DFT results

AgGaS2 in P3m1, no. 156 by AFQMC -> cohesive energy 3.483 eV/atom
Si2V in I4/mmm, no. 139 by rMS-RPBEl -> volume 13 Å³ per atom; vs measured: Si2V (P6422): volume 12.82 Å³/atom (diffraction)